{"compound": "MnNi2", "space_group": "C2/m", "system": "+1.5% uniaxial strain along [010]", "method": "GGA-PBEsol", "volume per atom [Å^3/atom]": 10.8}
{"compound": "Mg3PbH2", "space_group": "Cmcm, no. 63", "method": "SevenNet-l3i5 (machine-learned potential)", "remark": "doubtful: it relaxed to a cell whose proportions differ from the given one's by over 8%", "lowest optical-branch frequency at the BZ center (negative for an imaginary mode) [1/cm]": 11.43}
{"compound": "MoNi3", "space_group": "Pm-3n", "method": "GGA-PBEsol", "B_0 [GPa]": 253}
{"compound": "SrPtAl", "space_group": "P213, no. 198", "system": "lattice fixed to that of SrPtGa", "method": "r²SCAN", "mean nearest-neighbor separation [Å]": 2.660, "Al-site bond length averaged over the 3 nearest neighbours [Å]": 2.433}
{"compound": "TaPd2Au", "space_group": "I4/mmm, no. 139", "system": "lattice fixed to that of TaPd2Cu", "method": "EAM (force field)", "remark": "doubtful: it relaxed to a cell whose proportions differ from the given one's by over 8%", "elastic tensor component C11 [GPa]": 380.0, "elastic tensor component C12 [GPa]": 380.2, "elastic tensor component C13 [GPa]": 258.2, "elastic tensor component C33 [GPa]": 344.9, "elastic tensor component C44 [GPa]": 76.57}
{"compound": "ZrTaV2GeSi", "space_group": "Pm, no. 6", "method": "optB88-vdW", "density of states within about 0.4 eV of the Fermi energy [states/eV per atom]": 0.507}
{"compound": "MnRu2Ga", "space_group": "R-3m, no. 166", "system": "-0.75% biaxial strain parallel to (10-10)", "method": "GGA-PBEsol", "volume per atom [Å^3/atom]": 12.8}
{"compound": "hcp iron", "space_group": "P63/mmc, no. 194", "system": "uniaxial strain ε = +1% along [1-100]", "method": "TM", "calculated band-gap energy [eV]": 0.00, "experimental value": "unstrained Fe (Im-3m): band gap = 0 eV (a metal, no gap)"}
{"compound": "La3SnC2", "space_group": "I4/mmm, no. 139", "method": "MACE-MPA-0 (machine-learned potential)", "volume per atom [Å^3/atom]": 23.5}
{"compound": "PuRuB4", "space_group": "Cmmm, no. 65", "method": "PBEsol+SOC", "remark": "not the ground state", "magnetic moment [μB/atom]": 0.64}
{"compound": "Cs2CuCl3Br", "space_group": "I4mm, no. 107", "method": "MACE-MPA-0 (machine-learned potential)", "formation energy per atom [eV/atom]": -1.42}
{"compound": "FeCo10Ni", "space_group": "Pmm2", "system": "at 5 GPa", "method": "r²SCAN", "magnetic moment [μB/atom]": 1.70}
{"compound": "Cs2CrF4", "space_group": "I4/mmm", "method": "r²SCAN", "remark": "not the ground state; doubtful", "hole eff. mass (directional harmonic avg.) [mₑ]": 4.420}
{"compound": "Os2Sb2TeS", "space_group": "P-1", "system": "-1.2% uniaxial strain along [010]", "method": "r²SCAN", "volume per atom [Å^3/atom]": 20.5}
{"compound": "La2CrAlO6", "space_group": "P4/mmm, no. 123", "method": "CHGNet 0.3.0 (machine-learned potential)", "remark": "not the ground state", "lowest optical-branch frequency at the BZ center (negative for an imaginary mode) [1/cm]": -175.4}
{"compound": "Mg2Hg2ZnTe5", "space_group": "I-4m2, no. 119", "method": "vdW-DF-C09", "electron effective mass [mₑ]": 0.07}
{"compound": "C8H18N2O4", "space_group": "C2/m, no. 12", "system": "2 GPa", "method": "GLLB-SC", "remark": "doubtful", "hole eff. mass (directional harmonic avg.) [mₑ]": 2.002}
{"compound": "Sn7Ge2Si5", "space_group": "R3m, no. 160", "method": "PET-OMAD-S (machine-learned potential)", "volume per atom [Å^3/atom]": 27.3}
{"compound": "VRuCoNi", "space_group": "Pmmm", "method": "PBEsol+SOC", "magnetic moment [μB/atom]": 0.21}
{"compound": "Ga8TeSe4S3", "space_group": "P3m1, no. 156", "method": "r2SCAN+D3(BJ)", "volume per atom [Å^3/atom]": 24.0}
{"compound": "CeCu2Sn2", "space_group": "I4/mmm, no. 139", "method": "r²SCAN", "remark": "doubtful: the cells may be in different spin or electronic states, so their differences needn't come from the stated change", "formation energy per atom [eV/atom]": -0.43}
{"compound": "SrBi2TiO6", "space_group": "R3, no. 146", "system": "6 GPa", "method": "r²SCAN", "remark": "doubtful", "electron effective mass [mₑ]": 1.54}
{"compound": "ZnIrF6", "space_group": "R-3", "method": "SevenNet-0 (machine-learned potential)", "B_0 [GPa]": 19}
{"compound": "NiSbO2", "space_group": "C2221", "system": "spins alternating (001) planes", "method": "r²SCAN", "volume per atom [Å^3/atom]": 13.6}